Calculated properties

1. Np2Rh2Sn (P4/mbm): PET-OMat-S (machine-learned potential) volume per atom 20.8 Å³ per atom
2. CdZnTe2 (Pm): r²SCAN ρ 5.657 g cm⁻³, mean nearest-neighbor separation 2.692 Å, a 7.352 Å, b-axis lattice constant 8.938 Å, cell parameter along the c axis 7.737 Å, lattice angle β of the conventional cell 90.01 deg
3. Y4FeNi3 (I4/mmm): HSE06 volume per atom 19.1 Å³ per atom
4. Al7InN8 (P-3m1): HSE06 calculated electronic band gap 5.18 eV
5. Au2Cu (Cmcm), biaxial ε∥ = +1%, (001) plane: PET-MAD-S 1.6 (machine-learned potential) E_strained − E_unstrained 1.172 meV per atom, mean biaxial stress (tension positive) 1.177 GPa
6. SbAlBr6 (C2/m): PET-OMat-S+D3(BJ) (machine-learned potential) G_Hill 3.93 GPa, E_VRH 10.06 GPa, Voigt-Reuss-Hill Poisson ratio ν_VRH 0.280
7. magnesium zirconium trioxide (R-3): HSE12s calculated electronic band gap 6.60 eV
8. MgVN2 (P6_3/mmc): AM05 volume per atom 9.0 Å³ per atom
9. Hf3Te2 (I4/mmm): r²SCAN+D3(BJ) electronic density of states near the Fermi level (within about 0.2 eV) 0.391 states/eV per atom
10. Rb3SbO4 (Imm2), in the Cs3SbO4 lattice: HSE06 mean nearest-neighbor separation 2.186 Å
11. PdSi3P4 (I-42m): SCAN (remark: doubtful: it includes the strain energy of another functional's geometry) formation enthalpy -0.26 eV atom⁻¹
12. Hf2MoGe2 (P4/mbm): GGA-PBEsol volume per atom 17.0 Å³ per atom
13. Pd2AuTe6 (P-31m), P-31m ordered phase, 67% dissimilar pairs: WC electronic density of states near the Fermi level (within about 0.4 eV) 0.515 states/eV per atom
14. CsUAuTe3 (Cmcm), biaxial ε∥ = +2.4%, (010) plane: v2-sregTM electronic density of states near the Fermi level (within about 0.4 eV) 0.452 states/eV per atom, spin polarisation of the electronic states near the Fermi level 95.39 %, maximum spin magnetic moment on a single atom 2.195 μ_B
15. Mg2AgAu3Hg10 (Cm): HSE06 formation enthalpy -0.07 eV atom⁻¹
16. SrCuAs (P6_3/mmc): PET-OMAD-S (machine-learned potential) formation enthalpy -0.81 eV atom⁻¹
17. D03 Fe3Ge, +1.5% [111] uniaxial strain, lateral dimensions fixed: GGA-PBEsol magnetization M 1.30 μ_B/atom; vs measured: unstrained Fe3Ge (Fm-3m): saturation moment per atom = 1.323 μB (saturation magnetisation)
18. BaAg2GeSi (I4mm): LDA (remark: doubtful: it includes the strain energy of another functional's geometry) formation enthalpy -0.35 eV atom⁻¹
19. InGa2 (I4/mmm): GGA-PBEsol formation enthalpy 0.04 eV atom⁻¹
20. Ag2AlGaSSe3 (P1): evGW0@r²SCAN calculated electronic band gap 2.26 eV
21. FePt2Ni (Pmmm): r²SCAN electronic density of states near the Fermi level (within about 0.2 eV) 0.754 states/eV per atom, average band velocity magnitude at EF 3.868 10⁵ m/s, spin polarisation of the electronic states near the Fermi level -59.94 %, maximum spin magnetic moment on a single atom 3.385 μ_B, orbital moment of the most magnetic element 0.071 μ_B
22. Sc6MgZnO2 (Fm-3m), biaxial ε∥ = +0.8%, (110) plane: r²SCAN+D3(BJ) volume per atom 17.1 Å³ per atom
23. Ta5WCo4 (P4/mmm): HSE06 (remark: doubtful: a missing or small moment may come from starting with too little spin, or none) volume per atom 14.5 Å³ per atom
24. Be2SnGePAs3 (P1): HSE06 volume per atom 20.2 Å³ per atom